| formula | symmetry | case | method | remark | result | experiment |
|---|---|---|---|---|---|---|
| HfZr3Si4 | #25 | using the HfTi3Si4 cell parameters | PBE | - | density of states N(E) averaged over approximately EF ± 0.2 eV 0.397 states/eV per atom | - |
| ZrWSi4 | #12 | using the NbWSi4 cell parameters | PBEsol | - | density of states N(E) averaged over approximately EF ± 0.2 eV 0.319 states/eV per atom | - |
| MgPdO2 | #166 | - | r²SCAN | - | density of states N(E) averaged over approximately EF ± 0.2 eV 1.275 states/eV per atom; average band velocity magnitude at EF 1.574 10⁵ m/s | - |
| Hf4CN3 | #139 | P = 12 GPa | r²SCAN | - | density of states N(E) averaged over approximately EF ± 0.2 eV 0.236 states/eV per atom | - |
| NaMnP | #129 | - | PBEsol | - | density of states N(E) averaged over approximately EF ± 0.2 eV 0.525 states/eV per atom; near-EF spin polarization -35.40 %; maximum spin magnetic moment on a single atom 1.302 μ_B | ordered moment = 3.63 μB (for Mn, at 15 K, by neutron diffraction) |
| delta′-NbN | P63/mmc | started as NiAs type | r²SCAN | - | density of states N(E) averaged over approximately EF ± 0.2 eV 0.291 states/eV per atom; average band velocity magnitude at EF 4.178 10⁵ m/s | - |
| SrAl2PbO6 | P4/mmm | at 1.5 GPa | PBE | - | density of states N(E) averaged over approximately EF ± 0.2 eV 0.545 states/eV per atom | - |
| NiAl3 | #166 | biaxially strained by +0.75% in the (0001) plane | rev-vdW-DF2 | - | density of states N(E) averaged over approximately EF ± 0.2 eV 0.316 states/eV per atom | - |
| fcc Co | - | - | PBE+SOC | - | density of states N(E) averaged over approximately EF ± 0.2 eV 1.133 states/eV per atom; average band velocity magnitude at EF 3.726 10⁵ m/s; maximum spin magnetic moment on a single atom 1.700 μ_B | Co (cubic close-packed (fcc), nanocrystalline, Fm-3m): ordered moment = 1.8 μB (film, 21.6 nm, for Co, 300 K, SQUID magnetometry) |
| KNi2Se2 | #139 | biaxially strained by +2% in the (001) plane | WC | - | density of states N(E) averaged over approximately EF ± 0.2 eV 1.063 states/eV per atom | - |
| InGaBi2 | #123 | biaxially strained by +3% in the (001) plane | LDA | - | density of states N(E) averaged over approximately EF ± 0.2 eV 0.510 states/eV per atom; average band velocity magnitude at EF 9.649 10⁵ m/s; total energy per atom referenced to zero strain 9.313 meV atom⁻¹; average in-plane stress (σxx + σyy)/2 (tensile > 0) 1.793 GPa | - |
| Li2Mg4CoAu | #166 | uniaxial strain ε = +2.4% along [0001] | PBE | - | density of states N(E) averaged over approximately EF ± 0.2 eV 0.531 states/eV per atom | - |
| Ti2VCN2 | #164 | uniaxial strain ε = +0.8% along [0001] | optB88-vdW | doubtful | density of states N(E) averaged over approximately EF ± 0.2 eV 0.488 states/eV per atom | - |
| L12 TiPt3 | #221 | - | r²SCAN | doubtful | density of states N(E) averaged over approximately EF ± 0.2 eV 0.331 states/eV per atom; average band velocity magnitude at EF 2.842 10⁵ m/s | - |
| Ni | Fm-3m | -0.8% uniaxial strain along [001] | SCAN | - | density of states N(E) averaged over approximately EF ± 0.2 eV 1.179 states/eV per atom; average band velocity magnitude at EF 3.643 10⁵ m/s; near-EF spin polarization -76.26 %; maximum spin magnetic moment on a single atom 0.761 μ_B; total energy per atom referenced to zero strain 0.438 meV atom⁻¹; uniaxial stress (tension positive) -1.144 GPa | unstrained Ni (fcc, Fm-3m): ordered moment = 0.6 μB (for Ni, 0 K, neutron diffraction) |
| Ru2IrCuAl4 | #47 | biaxially strained by +2.25% in the (100) plane | WC | - | density of states N(E) averaged over approximately EF ± 0.2 eV 0.279 states/eV per atom | - |